First-principles data

Q: What does r²SCAN+D3(BJ) give for InB7P6As2 (P3m1) ((0001) plane strained biaxially by +0.8%)?
A: The density of states within about 0.4 eV of the Fermi level is 0.106 states/eV per atom, the energy relative to the unstrained cell is 1.933 meV/atom and the mean in-plane stress, positive in tension is 3.006 GPa.

Q: What does MS-PBEl give for Ti5W (Amm2) (remark: doubtful: it includes the strain energy of another functional's geometry)?
A: The energy of formation is 0.07 eV per atom.

Task: estimate the MACE-MPA-0 (machine-learned potential) result for Ti6In2C (Fm-3m).
Answer: bulk modulus 109 GPa

Experimentally, TaIrGe (F-43m) has a = 5.966 Å (cubic half-Heusler (LiAlSi-type), powder XRD).
Task: estimate the r2SCAN meta-GGA result for TaIrGe (F-43m).
Answer: lattice constant a 5.984 Å, density 13.82 g/cm³ and mean distance to the nearest neighbour 2.591 Å

Q: What does DFT (PBEsol) give for Y3CoGaS7 (P63)?
A: The largest spin moment on one atom is 0.770 μB.

Q: What does HSE06 hybrid DFT give for Mg3Sc2O6 (R3m) (lattice parameters set to Mg3Ga2O6 values)?
A: The mean distance to the nearest neighbour is 1.923 Å and the mean distance from the Sc site to its first shell of neighbours is 2.036 Å.

Task: estimate the PET-OMat-S (machine-learned potential) result for ordered TiIn0.8Ga0.2 (P4/mmm).
Answer: bulk modulus 95 GPa

Task: estimate the HSE12s result for U3O8 (P-31m) (remark: doubtful).
Answer: density of states within about 0.4 eV of the Fermi level 0.253 states/eV per atom and spin polarisation near the Fermi level 100 %

Task: estimate the MVS result for ordered HgSe0.75S0.25 (Cm) (remark: doubtful: the cells may differ in a second way, such as a distortion that only some of them made, so their differences needn't come from the stated change).
Answer: reflectance at 589 nm 24.15 %

Q: What does SCAN give for WAs (P4/nmm)?
A: The theoretical band gap is 0.00 eV.

Task: estimate the DFT (PBEsol) result for WRe4Al (F-43m).
Answer: Poisson's ratio (Hill average) 0.407, longitudinal speed of sound in a polycrystal 4.696 km/s, transverse speed of sound in a polycrystal 1.863 km/s and elastic Debye temperature 251.5 K

Q: What does HSE06 hybrid DFT give for Sr3Al3Si2VO14 (P321) (remark: doubtful: it includes the strain energy of another functional's geometry)?
A: The energy of formation is -3.08 eV per atom.

Q: What does r²SCAN+rVV10 give for C4H8N2S2 (C2/c) (at p = 6 GPa)?
A: The hole mass (harmonic mean over directions) is 2.136 m_e.

Q: What does EAM (force field) give for TaPd3 (Pmmn)?
A: The lowest optical phonon at the zone centre (negative if imaginary) is 11.03 cm⁻¹.

Q: What does HSE06 hybrid DFT give for Rb6Fe2O5 (Cm)?
A: The net moment is 0.00 μB per atom.

Task: estimate the optB88-vdW result for C22H25Br2NO2S2Pb (P-1) (remark: doubtful: it includes the strain energy of another functional's geometry).
Answer: energy of formation -0.08 eV per atom

In experiments on Ga2S3 (monoclinic, Cc), the band gap is 3.05 eV (single crystal, 300 K, thermoreflectance).
Task: estimate the LMBJ result for Ga2S3 (Cm).
Answer: theoretical smallest direct gap 2.633 eV

Q: What does PBEsol+SOC give for MgLa2CoO6 (R-3)?
A: The net moment is 0.10 μB per atom.

Task: estimate the r2SCAN meta-GGA result for MnFe2Al (P4/mmm) (lattice parameters set to MnFe2Ga values).
Answer: density of states within about 0.2 eV of the Fermi level 0.595 states/eV per atom, mean Fermi velocity 2.630 10⁵ m/s, spin polarisation near the Fermi level -68.25 % and largest spin moment on one atom 3.168 μB

Task: estimate the r2SCAN meta-GGA result for Zr2FeIr2CoAl2 (P-4m2).
Answer: volume 14.9 Å³ per atom

Q: What does DFT (PBEsol) give for Pt4Fe4Ga (I4/mmm) (remark: without LO-TO splitting)?
A: The top optical phonon is 245 cm⁻¹.

Q: What does PET-OMat-S (machine-learned potential) give for Mg3Y4Ga (P4/mmm) (+4.5% biaxial strain in the (001) plane, other dimensions held)?
A: The energy relative to the unstrained cell is 30.48 meV/atom and the mean in-plane stress, positive in tension is 3.865 GPa.

Task: estimate the DFT (PBEsol) result for HfFe4Al8 (I4/mmm) (at p = 2.5 GPa).
Answer: theoretical band gap 0.00 eV

Experiment gives unstrained PdSn3 (Cmce) a volume of 22.45 Å³/atom (diffraction).
Q: What does DFT (PBEsol) give for PdSn3 (Pmmn) ((001) plane strained biaxially by -1%)?
A: The volume is 22.7 Å³ per atom.